LDA run on AuTlI2Br2 (space group C2/c) (remark: doubtful: it includes the strain energy of another functional's geometry) finished: heat of formation = -0.57 eV/atom
RS-DDH run on Zr2HfSiO8 (space group P-42m, No. 111), at the lattice parameters of HfZr2TiO8 finished: calculated E_gap = 5.83 eV
PET-MAD-S 1.6 (machine-learned potential) run on La2AgAu (space group R3m) finished: elastic constant C44 = 22.61 GPa, VRH Poisson's ratio = 0.370, polycrystalline longitudinal sound velocity = 3.135 km/s, transverse wave speed c_T in a polycrystalline solid = 1.422 km/s, θ_D from the mean sound velocity = 153.1 K
MS0 run on WNb (space group Fd-3m) finished: atomic volume = 16.5 Å^3/atom
HSE06 run on AlGa2YAs4 (space group I-42m, No. 121) finished: m_e* = 0.13 m_e
RS-DDH run on AgNCO (space group Cmcm), +0.8% biaxial strain in the (010) plane finished: calculated E_gap = 4.03 eV; vs measured: unstrained AgNCO (Cmcm): optical gap = 4.0 eV (optical)
r²SCAN run on Ca2Ge (dicalcium germanide) (space group Fm-3m, No. 225), +1.5% (001) biaxial strain finished: elastic strain energy = 3.795 meV per atom, mean in-plane stress (negative in compression) = 1.397 GPa
HSE06 run on NiLaSi (space group I41md, No. 109) finished: density of states N(E) averaged over approximately E_F ± 0.2 eV = 0.530 states/eV per atom
MACE-MPA-0 (machine-learned potential) run on TaSi3CGe3 (space group R3m) finished: bulk elastic modulus = 103 GPa
r²SCAN run on RuTa2Ti (space group I4/mmm, No. 139) finished: density of states N(E) averaged over approximately E_F ± 0.2 eV = 0.618 states/eV per atom
PBEsol run on cubic TiS2 (space group Fd-3m) finished: length of lattice vector a = 9.619 Å, ρ = 3.343 g/cm3, mean NN distance = 2.405 Å, smallest first-neighbour distance of titanium = 2.405 Å, first-shell Ti bond distance (max.) = 2.405 Å; vs measured: TiS2 (P-3m1): density = 3.28 g/cm³
r²SCAN run on LiTiB (space group Cmcm, No. 63) finished: density of states N(E) averaged over approximately E_F ± 0.2 eV = 0.568 states/eV per atom
PBEsol run on Zn3MgS2Se2 (space group R3m, No. 160), +1% uniaxial deformation along [0001], cell otherwise fixed finished: lowest zone-center optical phonon frequency (negative if imaginary) = 44.06 cm^-1, average electronic part of the relative permittivity = 6.115, zero-frequency electronic refractive index (directional average) = 2.473, double refraction (n_e − n_o) = -0.012
LDA run on Al4GaP5 (space group I-4m2, No. 119) finished: orientationally averaged effective hole mass (harmonic average) = 0.316 m_e
r²SCAN run on GaZn3Mn4Ge4 (space group Amm2, No. 38) finished: ρ = 7.215 g/cm3, mean NN distance = 2.518 Å, length of lattice vector a = 5.434 Å, length of lattice vector b = 5.436 Å, unit-cell edge length c = 12.09 Å, average distance d_avg from Ga to the 9 nearest atoms = 2.666 Å
mBEEF run on TiBaN2 (space group I-42d, No. 122) finished: orientationally averaged effective hole mass (harmonic average) = 0.680 m_e
rVV10 run on Nb2CSe2 (space group R-3m, No. 166) (remark: without LO-TO splitting) finished: highest Γ-point phonon frequency = 538 cm^-1
PET-OMAD-S (machine-learned potential) run on β1-Cu3Al (space group Fm-3m), -1% uniaxial strain along [001] (remark: without LO-TO splitting) finished: highest Γ-point phonon frequency = 291 cm^-1
PET-MAD-S 1.6+D3(BJ) (machine-learned potential) run on K3PS4 (space group I-43m) finished: heat of formation = -1.24 eV/atom
HSE06@PBE run on AlInN2 (space group P3m1, No. 156), +1.5% uniaxial deformation along [0001], cell otherwise fixed finished: calculated direct band gap = 1.904 eV; vs measured: Al0.5In0.5N (alloy, wurtzite, P63mc): optical gap = 2.56 eV (film, sputtered on sapphire, degenerate n-type 10^20-10^21 cm-3, Burstein-Moss shifted)
LDA (VWN) run on ZnTl2SnP4 (space group I-42m) finished: calculated E_gap = 0.00 eV
HSE06 run on chalcopyrite CuAlS2 (space group I-42d) finished: calculated E_gap = 3.18 eV; vs measured: band gap = 3.49 eV (chalcopyrite, direct)
GLLB-SC run on HgCaF4 (space group P4/mmm, No. 123), 1/1 SL (remark: doubtful) finished: orientationally averaged effective hole mass (harmonic average) = 1.051 m_e
PBEsol run on CoYSi (space group P4/nmm, No. 129) finished: bulk elastic modulus = 101 GPa
HSE06+BSE run on Al3InN4 (space group Pm, No. 6), +1% (010) biaxial strain finished: RI at 589 nm (incl. excitons) = 2.352
HSE06 run on Pb3SeTe2 (space group Immm, No. 71), -1% (001) biaxial strain finished: atomic volume = 32.4 Å^3/atom
PET-OMat-S (machine-learned potential) run on Mn2NiSr (space group R3m, No. 160) (remark: not the ground state) finished: heat of formation = 0.28 eV/atom
PBEsol run on Na2POF5 (space group Imm2, No. 44) finished: m_e* = 0.61 m_e
PET-OMAD-S (machine-learned potential) run on Pb2GeSn (space group P-4m2, No. 115) finished: heat of formation = 0.22 eV/atom
HISS run on Ag5Ba (space group F-43m, No. 216) finished: density of states N(E) averaged over approximately E_F ± 0.2 eV = 0.600 states/eV per atom
PET-OMat-S (machine-learned potential) run on RuCo2Si2 (space group I4/mmm, No. 139) finished: atomic volume = 12.4 Å^3/atom
BEEF-vdW run on Ga5AgTa2 (space group P4/mmm, No. 123), at the lattice parameters of Ta2AgAl5 finished: calculated E_gap = 0.00 eV